First-principles data

formula	space group	case	theory	result	measured
GaMg$_2$	P-62c	under an applied pressure of 4 GPa	DFT-PBEsol	volume 18.3 Å³/atom	GaMg2 (P-62c) at ambient pressure: volume 20.15 Å³/atom (diffraction)
BiMgF$_6$	C2/m	-	MS-PBEl	density of states within about 0.2 eV of the Fermi level 0.531 states/eV per atom	-